Simulation summary

Q: What does DFT (r2SCAN) give for α-MoNiO4 (+0.8% biaxial strain in the (001) plane) (remark: doubtful)?
A: The hole mass (harmonic mean over directions) is 1.526 m_e.

Q: What does MACE-MPA-0 (machine-learned potential) give for CuCoAgTi (Pmmm) (remark: doubtful: it relaxed to a cell whose proportions differ from the given one's by over 8%)?
A: The bulk modulus is 130 GPa.

Task: estimate the PET-OMat-S (machine-learned potential) result for FeCo2InN (P4/mmm).
Answer: elastic constant C44 80.51 GPa, Poisson's ratio (Hill average) 0.246, longitudinal speed of sound in a polycrystal 5.431 km/s, transverse speed of sound in a polycrystal 3.150 km/s and elastic Debye temperature 462.0 K

Task: estimate the MACE-MPA-0 (machine-learned potential) result for Cr2MnB4 (Immm).
Answer: formation energy -0.43 eV per atom

Task: estimate the r²SCAN+rVV10 result for C3I3N3 (R-3c) (at 4.5 GPa) (remark: doubtful).
Answer: hole mass (harmonic mean over directions) 1.606 m_e

Q: What does TASK give for HgPb3S2Se2 (R3m)?
A: The hole mass (harmonic mean over directions) is 0.713 m_e.

Q: What does PBEsol+DMFT give for Co4IrZr (F-43m) (+1.5% uniaxial strain along [001])?
A: The largest lasting moment of a d shell in the paramagnet is 0.668 μB, the largest instantaneous moment of a d shell is 1.562 μB and the mass enhancement of the quasiparticles is 1.904.

Q: What does PET-OMat-S (machine-learned potential) give for CuV (Pm-3m)?
A: The formation energy is 0.30 eV per atom.

Task: estimate the rMS-RPBEl result for InAgPd2Sc4 (R-3m) (+1% biaxial strain in the (11-20) plane).
Answer: density of states within about 0.2 eV of the Fermi level 0.626 states/eV per atom

Task: estimate the HSE12 result for CoNiAl2 (P4/mmm).
Answer: density of states within about 0.2 eV of the Fermi level 0.194 states/eV per atom and mean Fermi velocity 9.425 10⁵ m/s

Task: estimate the DFT-PBEsol result for Ni2AuIn2 (P3m1).
Answer: bulk modulus 128 GPa

Task: estimate the DFT (r2SCAN) result for Pb3Mg2Se4Te (Imm2).
Answer: formation energy -0.76 eV per atom

Q: What does DFT (r2SCAN) give for Ir2La2MgLiSi4 (C222)?
A: The volume is 18.3 Å³ per atom.

Q: What does SevenNet-0 (machine-learned potential) give for Ag7Ga2 (P-3m1) (-1% uniaxial strain along [0001])?
A: The volume is 17.7 Å³ per atom.

Q: What does LAK give for Zn2PtPd2O8 (C2/m)?
A: The formation energy is -1.00 eV per atom.

Q: What does SCAN+rVV10 give for Hf2Ti4NiSb (Pm) (+1.6% biaxial strain in the (100) plane)?
A: The calculated band gap is 0.00 eV.

Task: estimate the optB88-vdW+SOC result for Fe3Ni2 (P-3m1) (on the lattice of Al3Ni2).
Answer: density of states within about 0.2 eV of the Fermi level 1.161 states/eV per atom, largest spin moment on one atom 2.809 μB and largest orbital moment on one atom, in size 0.078 μB
Experimentally, unstrained Fe0.6Ni0.4 (alloy, Fm-3m) has an ordered moment of 2.44 μB (polycrystal, for Fe, 298 K, disordered, neutron scattering).

Q: What does DFT (r2SCAN) give for Ba2CuAsBi (Cmc21)?
A: The density is 6.200 g/cm³, the mean distance to the nearest neighbour is 2.816 Å, the lattice constant a is 4.233 Å, the lattice constant b is 18.73 Å, the lattice constant c is 8.406 Å and the mean distance from the Cu site to its 2 nearest neighbours is 2.385 Å.

Task: estimate the DFT-PBEsol result for vacancy-ordered double perovskite Cs2TeI6.
Answer: calculated band gap 1.15 eV
In the lab, Cs2TeI6 (Fm-3m) shows a band gap of 1.5 eV (powder, 300 K, UV-vis absorption).

Q: What does DFT-PBEsol give for Ag5Se2Cl (C2/m) (+1.6% biaxial strain in the (001) plane) (remark: doubtful: it relaxed to a cell whose proportions differ from the given one's by over 8%)?
A: The mean electron effective mass is 0.21 electron masses.

Q: What does DFT-PBEsol give for AlIn5P6 (Pm)?
A: The mean electron effective mass is 0.08 electron masses.

Task: estimate the DFT-PBEsol result for AuBa2N (R-3m).
Answer: lowest optical phonon at the zone centre (negative if imaginary) 54.27 cm⁻¹

Task: estimate the DFT (r2SCAN) result for Al4Ni2PtW (R3m) (+1.5% uniaxial strain along [11-20]).
Answer: lattice constant c 20.85 Å, density 9.390 g/cm³, mean distance to the nearest neighbour 2.511 Å, shortest distance from W to its first shell of neighbours 2.588 Å, longest distance from W to its first shell of neighbours 3.051 Å and mean transverse strain -0.507 %

Q: What does LDA+U give for SrBi2TiO6 (R3)?
A: The hole mass (harmonic mean over directions) is 2.159 m_e.